First-principles data

TiNbSnC (space group P-6m2)
functional: PET-OMat-S (machine-learned potential)
remark: without LO-TO splitting
highest Γ-point phonon frequency: 618 cm-1

HfMoN (space group P4/nmm)
functional: PET-MAD-S 1.6 (machine-learned potential)
remark: without LO-TO splitting
highest Γ-point phonon frequency: 592 cm-1

Cu2CdTiS2Se2 (space group Fmm2)
functional: PET-OMat-S (machine-learned potential)
incompressibility: 65 GPa

TlLiMg3O4 (space group Cm)
functional: HSE06
calculated min. direct gap: 3.915 eV

RbKCd2As2 (space group P-3m1)
functional: r2SCAN
formation energy per atom: -0.53 eV per atom

Cu2ZnSnS3Se (space group P1)
functional: r2SCAN
longest Sn–X distance (X = first-shell neighbor): 2.546 Å

InGaAs2 (space group Cm)
functional: HISS
mean atomic volume: 25.1 Å^3/atom

CaPdCu (space group Imma)
functional: HSE06
formation energy per atom: -0.54 eV per atom

titanium carbide (space group P-6m2)
functional: LAK
mean atomic volume: 11.0 Å^3/atom
lab value: TiC (Fm-3m): volume = 10.13 Å³/atom (diffraction)

KVBr4Cl2 (space group I-4m2)
functional: PBEsol+U
remark: doubtful: it includes the strain energy of another functional's geometry
enthalpy of mixing ΔH_mix from the F-43m end members KVCl6 and KVBr6: -5.292 meV/atom

Ru3LiSi2 (space group P4/mmm)
functional: optB88-vdW
calculated electronic band gap: 0.00 eV

Cu2ZnCdV2O8 (space group C2/m), ε_biax = +1.5% in the (001) plane
functional: PBEsol
E_strain: 2.435 meV/atom
avg. in-plane stress (+ = tension): 2.242 GPa

BaKAuF6 (space group C2)
functional: HSE06
calculated min. direct gap: 3.701 eV

magnesium metastannate (space group R32)
functional: PBEsol
formation energy per atom: -2.15 eV per atom

V9Ti2Re (space group Cmmm)
functional: PBEsol
polycrystalline longitudinal sound velocity: 5.714 km s⁻¹
isotropic aggregate VS: 2.337 km s⁻¹
θD^el: 330.3 K

bixbyite indium oxide
functional: r2SCAN
cell length a: 10.16 Å
density ρ: 7.037 g/cm^3
average nearest-neighbor distance: 2.140 Å
minimum first-shell coordination distance d_min of In: 2.136 Å
longest In–X distance (X = first-shell neighbor): 2.228 Å
lab value: a = 10.118 Å (bcc cubic), density = 7.18 g/cm³ (cubic, 298 K)

Cd4Hg2S3TeSe2 (space group Cm), ε_biax = -2.4% in the (001) plane
functional: HISS
mean atomic volume: 27.0 Å^3/atom

Tl4BiSb3 (space group I4/mmm)
functional: r2SCAN+D3(BJ)
remark: doubtful: it relaxed to a cell whose proportions differ from the given one's by over 8%
mean atomic volume: 30.0 Å^3/atom

B11 TiAg (space group P4/nmm), shear strain of +3.6% between the [100] and [001] directions
functional: EAM (force field)
remark: without LO-TO splitting
highest Γ-point phonon frequency: 261 cm-1

Al2NP (space group Pmn21)
functional: vdW-DF2
calculated min. direct gap: 0.629 eV

MgHg2Zn3S6 (space group P3m1), pressurized to 1.5 GPa
functional: PBEsol
mean atomic volume: 21.2 Å^3/atom

Au4CuSn (space group Cmmm)
functional: SCAN+rVV10
remark: doubtful: it includes the strain energy of another functional's geometry
formation energy per atom: -0.02 eV per atom

CuNb2S5O (space group P1)
functional: r2SCAN-L
density of states N(E) averaged over approximately EF ± 0.2 eV: 0.286 states/eV per atom

WNi2 (space group P6/mmm)
functional: PET-OMAD-S (machine-learned potential)
incompressibility: 263 GPa